According to CHGNet 0.3.0 (machine-learned potential), BaTiO2S in P4/mmm (at 10 GPa) has a V/N of 15 Å3/atom.
At the DFT-PBEsol level, tetragonal Li₂VF₆ in P4₂/mnm, tetragonal (remark: doubtful: the gap is so narrow that the bands may be crossed or inverted) shows a calculated bandgap energy of 0.0 eV.
According to DFT (r2SCAN), rhombohedral MnFeCo₃Pt₃ in R3̄m, rhombohedral has a net magnetization of 1.6 Bohr magnetons per atom.
According to DFT-PBE, wurtzite CdSe in P63mc (+0.75% biaxial strain in the (0001) plane) has a V/N of 30 Å3/atom. Experiment gives unstrained CdSe (P63mc) a volume of 28.05 Å³/atom (diffraction).
According to PW91, trigonal Ga₃P₂As in P3m1, trigonal has a calculated direct gap E_g,dir of 1.416 eV.
At the DFT-PBE level, WMoN in I41md (+2% uniaxial strain along [110]) shows a DOS within ~0.2 eV of E_F of 0.603 states/eV per atom, an E(ε) − E(0) of 5.710 meV per atom and a longitudinal stress in uniaxial tension (+) or compression (−) of 7.595 GPa.
According to HSE06@PBE, tetragonal Sr₂GaTaO₆ in I4/m, tetragonal ((001) in-plane biaxial strain of +0.5%) has a calculated direct gap E_g,dir of 5.904 eV.
According to LAK, rhombohedral KAsSiO in R3m, rhombohedral (remark: doubtful: it includes the strain energy of another functional's geometry) has a formation enthalpy of -0.7 eV/atom.